Benchmark for CuAu-I-type RhMn

### Lattice constant a
| source | value | notes |
|---|---|---|
| PBEsol | 2.662 Å | calculated |
| r²SCAN | 3.022 Å | calculated |
| experiment | 2.779 Å | diffraction |

### Lattice constant c
| source | value | notes |
|---|---|---|
| r²SCAN | 3.026 Å | calculated |
| PBEsol | 3.552 Å | calculated |
| experiment | 3.56 Å | diffraction |

### Volume
| source | value | notes |
|---|---|---|
| PBE | 13.35 Å³/atom | calculated |
| r2SCAN+rVV10 | 13.66 Å³/atom | calculated |
| PBEsol | 12.69 Å³/atom | calculated |
| r²SCAN | 13.82 Å³/atom | calculated |
| HSE06 | 14.66 Å³/atom | calculated |
| MACE-MPA-0 (machine-learned potential) | 14.15 Å³/atom | calculated |
| OFR2 | 13.48 Å³/atom | calculated |
| LDA | 11.97 Å³/atom | calculated |
| HSE12 | 14.71 Å³/atom | calculated |
| experiment | 13.75 Å³/atom | diffraction |